Computed values

Compound & Space group & expt. & Theory & Result \\
\hline
3R-Nb$_2$CS$_2$ & - & - & r2SCAN & solar absorptivity of a planar surface 60 %; negative of the ratio of the real to the imaginary part of the permittivity at 633 nm 0.00; optical reflectivity at a wavelength of 633 nm 45 %; daylight transmittance at a film thickness of 10 nm 33 % \\
Li5Mg7Au4 & P-43m & - & r2SCAN & formation energy from the elements -0.48 eV/atom \\
CaNbAsSe & P63mc & - & HSE06 & calculated band-gap energy 0.50 eV \\
rhombohedral K$_3$SbS$_3$ & R3m & - & r2SCAN & maximum eigenvalue of the hole effective-mass tensor 11.36 mₑ; vertical energy spacing from the valence band edge to the next band below 0.42 eV; smallest splitting between the lowest and next conduction bands near the conduction band minimum 0.48 eV; minimum energy spacing between the highest and second-highest valence bands near the band edge 0.16 eV; abs(E$_c$↑ − E$_c$↓) 0.00 eV; depth of the highest opposite-spin valence state below the valence band maximum 0.00 eV \\
trigonal Tl$_2$TeO$_3$ & P-3m1 & - & r2SCAN & effective electron mass m$_n$* in the direction of lowest mass 1.31 mₑ; m*$_e$ along the heaviest axis 3.11 mₑ; electron density-of-states effective mass 3.63 mₑ; interband spacing to the next-higher band at the electron band edge 0.22 eV; smallest splitting between the lowest and next conduction bands near the conduction band minimum 0.02 eV; effective hole mass m$_h$* along the direction of smallest mass 1.24 mₑ \\
orthorhombic GaPdMg & Pnma & - & r2SCAN & formation energy from the elements -0.59 eV/atom \\
monoclinic BiAsO$_4$ & P2$_1$/m & BiAsO4 (monoclinic, P21/c): density 7.14 g/cm³ (298 K) & r2SCAN+D4 & D$_{calc}$ 6.62 g/cm^3; formation energy with respect to competing phases 22 meV/atom \\
tetragonal Zn$_3$TiLi$_2$ & P4/mmm & - & PBE & net magnetization 0.00 μ_B/atom \\
MgWN2 & P63/mmc & - & HSE06 & calculated minimum direct band gap 2.41 eV \\
Ti36Al20N21 & P3m1 & - & r2SCAN & D$_{calc}$ 4.29 g/cm^3; formation energy with respect to competing phases 23 meV/atom; atomization energy per atom 5.74 eV/atom; density of states at the Fermi level 0.42 per eV per atom \\
tetragonal KF$_3$ & I4/mcm & - & G0W0 with spin-orbit coupling & calculated band-gap energy 6.77 eV \\
tetragonal Co$_2$NbLi & I4/mmm & - & r2SCAN & volume 12.7 Å3/atom \\
rhombohedral CdLaAsI$_2$ & R3m & - & r2SCAN+rVV10 & D$_{calc}$ 5.44 g/cm^3; formation energy with respect to competing phases 167 meV/atom; atomization energy per atom 3.40 eV/atom \\
orthorhombic PbTlCl$_3$ & Cmcm & - & r2SCAN & ε$_∞$ 4.25 \\
sulvanite NbCu$_3$Se$_4$ & - & - & r2SCAN & r2SCAN high-frequency relative permittivity 7.19 \\
PbAl2O4 & Ama2 & volume 14.14 Å³/atom (diffraction) & r2SCAN & volume 14.1 Å3/atom \\